compound, symmetry, functional, remark, formation energy [eV per atom], experimental value
Cu3InTiSe4, P-43m, DFT (LDA), -, -0.3, -
YTaO4, "I41md, #109", MS2, doubtful: it includes the strain energy of another functional's geometry, -3.3, "YTaO4 (M' monoclinic, P2/c): formation enthalpy = -2067 kJ/mol (powder, 298 K, oxide melt solution calorimetry with literature oxide enthalpies)"
Ti6MoCu, "I4/mmm, #139", MACE-MPA-0 (machine-learned potential), -, -0.1, -
Mg4NbSbAs6, Cm, DFT-PBEsol, -, -0.2, -